Computed values

LDA run on BaCaO6Sn2 (P4/mmm) finished: a = 4.039 Å, unit-cell edge length c = 8.067 Å, crystallographic density D_x = 6.444 g/cm^3, avg. NN distance r_NN = 2.173 Å, average distance d_avg from Ca to the 12 nearest atoms = 2.814 Å
PBE run on SrZn2Sb2 (P-3m1), Au substituting for Zn, 1 in 12 finished: a = 4.560 Å, unit-cell edge length c = 7.803 Å, doped-site bond distance d_avg, averaged over the 4 nearest neighbours = 2.883 Å, ΔV_atom/V_atom = 0.477 %
PBEsol run on LaSbSc (I4/mmm) finished: a = 4.482 Å, unit-cell edge length c = 16.51 Å, crystallographic density D_x = 6.120 g/cm^3, avg. NN distance r_NN = 3.111 Å, minimum distance between any two atoms = 3.028 Å
r2SCAN run on MgN2Si (R-3m), Li_Mg, 1 out of 7 finished: a = 2.821 Å, unit-cell edge length c = 14.48 Å, doped-site bond distance d_avg, averaged over the 6 nearest neighbours = 2.163 Å, ΔV_atom/V_atom = -0.668 %
r2SCAN run on In2GaAlP4 (P-4m2), Hg substituting for Al, 1 in 4 finished: a = 4.009 Å, unit-cell edge length c = 11.53 Å, doped-site bond distance d_avg, averaged over the 4 nearest neighbours = 2.542 Å, ΔV_atom/V_atom = 1.251 %
PBEsol run on ClNa finished: a = 5.610 Å; vs expt.: a = 5.58 Å
r2SCAN run on CsCl-type AgSc, Ta_Sc, 1 out of 16 finished: a = 3.410 Å, doped-site bond distance d_avg, averaged over the 8 nearest neighbours = 2.892 Å, ΔV_atom/V_atom = -0.826 %
PBEsol run on TaNbB2 (Amm2), Cl substituting for B (site 1 of 2), 7.14% Cl finished: a = 3.212 Å, unit cell dimension b = 3.280 Å, unit-cell edge length c = 8.672 Å, doped-site bond distance d_avg, averaged over the 2 nearest neighbours = 2.323 Å, ΔV_atom/V_atom = 2.326 %
PBE run on Al4GaInN6 (Cm), S_N (site 5 of 6), doped with 8.33% sulfur finished: a = 12.09 Å, unit cell dimension b = 3.241 Å, unit-cell edge length c = 7.827 Å, doped-site bond distance d_avg, averaged over the 4 nearest neighbours = 2.324 Å, ΔV_atom/V_atom = 5.855 %
PBEsol run on Ge2MoW (P-3m1) finished: a = 3.142 Å, unit-cell edge length c = 7.265 Å, crystallographic density D_x = 11.36 g/cm^3, avg. NN distance r_NN = 2.561 Å, minimum distance between any two atoms = 2.556 Å
PBE run on AgCu2Sn (Ama2) finished: a = 4.450 Å, unit cell dimension b = 10.16 Å, unit-cell edge length c = 5.797 Å, crystallographic density D_x = 8.961 g/cm^3, avg. NN distance r_NN = 2.700 Å, minimum distance between any two atoms = 2.656 Å
PBEsol run on TiSiC2 (P3m1), under -1.5% of biaxial strain in the (0001) plane (on the ordered crystal's own axes) finished: a = 3.131 Å, unit-cell edge length c = 10.67 Å
PBEsol run on stannite Cu2S4SnZn finished: a = 5.379 Å, unit-cell edge length c = 10.78 Å; vs expt.: a = 5.433, c = 10.837 Å (powder X-ray diffraction)
PBE run on GaInN2 (Cm), Fe_Ga (site 1 of 3), 1 out of 9 finished: a = 12.59 Å, unit cell dimension b = 3.393 Å, unit-cell edge length c = 8.054 Å, doped-site bond distance d_avg, averaged over the 4 nearest neighbours = 1.990 Å, ΔV_atom/V_atom = 0.130 %
r2SCAN run on CN3Ti4 (R-3m), Cl_C, 1 out of 4 finished: a = 3.047 Å, unit-cell edge length c = 29.84 Å, doped-site bond distance d_avg, averaged over the 6 nearest neighbours = 2.376 Å, ΔV_atom/V_atom = 3.256 %
r2SCAN run on Cd6SSe5 (R3), Ag_Cd (site 2 of 4), doped with 4.17% silver finished: a = 7.451 Å, unit-cell edge length c = 21.07 Å, doped-site bond distance d_avg, averaged over the 4 nearest neighbours = 2.614 Å, ΔV_atom/V_atom = -0.375 %
PBE run on Sr2ZnB2O6 (C2/m) finished: a = 9.310 Å, unit cell dimension b = 5.155 Å, unit-cell edge length c = 6.172 Å, crystallographic density D_x = 4.539 g/cm^3, avg. NN distance r_NN = 1.676 Å, average distance d_avg from Zn to the 6 nearest atoms = 2.173 Å
PBEsol run on C4Ge4Si7Sn (P3m1), Ga_Si (site 4 of 7), doped with 4.76% gallium finished: a = 3.524 Å, unit-cell edge length c = 23.88 Å, doped-site bond distance d_avg, averaged over the 3 nearest neighbours = 2.260 Å, ΔV_atom/V_atom = 0.416 %
r2SCAN run on CdMg2O4Zn (Cm), In_Cd (site 2 of 2), 1 out of 4 finished: a = 20.32 Å, unit cell dimension b = 3.093 Å, unit-cell edge length c = 5.408 Å, doped-site bond distance d_avg, averaged over the 6 nearest neighbours = 2.206 Å, ΔV_atom/V_atom = 1.154 %
PBEsol run on Si5CGe4 (R3m), Al substituting for Si (site 2 of 5), 1 in 15 finished: a = 3.758 Å, unit-cell edge length c = 46.81 Å, doped-site bond distance d_avg, averaged over the 4 nearest neighbours = 2.409 Å, ΔV_atom/V_atom = 0.507 %
PBE run on Ge3SSeTe (Cm), Li_Ge (next to 3 Se and 3 Te), 1-in-12 doping, with -1.5% equibiaxial strain parallel to (11-20) finished: a = 6.841 Å, unit cell dimension b = 3.966 Å, unit-cell edge length c = 10.26 Å, doped-site bond distance d_avg, averaged over the 6 nearest neighbours = 2.872 Å, ΔV_atom/V_atom = -1.631 %
PBE run on HgS6Se2Zn7 (Cm) finished: a = 26.73 Å, unit cell dimension b = 3.935 Å, unit-cell edge length c = 6.850 Å
PBEsol run on MoTe2, isolated sheet finished: a = 3.369 Å, unit cell dimension b = 6.323 Å, avg. NN distance r_NN = 2.717 Å, height difference Δz between the highest and lowest atoms = 4.115 Å, average distance d_avg from Te to the 3 nearest atoms = 2.741 Å
PBE run on BiLaS3 (P3m1) finished: a = 4.584 Å, unit-cell edge length c = 7.293 Å, crystallographic density D_x = 5.556 g/cm^3, avg. NN distance r_NN = 2.837 Å, minimum distance between any two atoms = 2.757 Å
PBE run on GeNi2Si (P2_1/m) finished: a = 5.268 Å, unit cell dimension b = 3.424 Å, unit-cell edge length c = 5.766 Å, crystallographic density D_x = 6.965 g/cm^3, avg. NN distance r_NN = 2.317 Å, lattice angle β of the conventional cell = 90.05 deg
LDA run on CsO6W2 (Fd-3m) finished: a = 10.28 Å, crystallographic density D_x = 7.297 g/cm^3, avg. NN distance r_NN = 2.066 Å, average distance d_avg from Cs to the 6 nearest atoms = 3.234 Å; vs expt.: a = 10.321 Å (single crystal, 250 K, synchrotron single-crystal X-ray diffraction)
PBE run on Pb2ZrTiO6 (Amm2) finished: a = 4.026 Å, unit cell dimension b = 8.027 Å, crystallographic density D_x = 7.513 g/cm^3, avg. NN distance r_NN = 2.039 Å, average distance d_avg from Zr to the 5 nearest atoms = 2.064 Å
r2SCAN run on Al3Ga3N5P (P3m1) finished: a = 3.250 Å, unit-cell edge length c = 16.07 Å
PBE run on GeHfO4 (Cmmm) finished: a = 6.580 Å, unit cell dimension b = 6.716 Å, unit-cell edge length c = 3.077 Å
LDA run on B4C2La (P4/mmm) finished: a = 4.143 Å, unit-cell edge length c = 3.714 Å, crystallographic density D_x = 5.370 g/cm^3, avg. NN distance r_NN = 1.753 Å, average distance d_avg from La to the 24 nearest atoms = 2.937 Å
PBEsol run on AsNbP (C2/m) finished: a = 9.144 Å, unit cell dimension b = 3.322 Å, unit-cell edge length c = 7.568 Å
r2SCAN run on Cd4Se3Te (P4/mmm) finished: a = 4.103 Å, unit-cell edge length c = 11.60 Å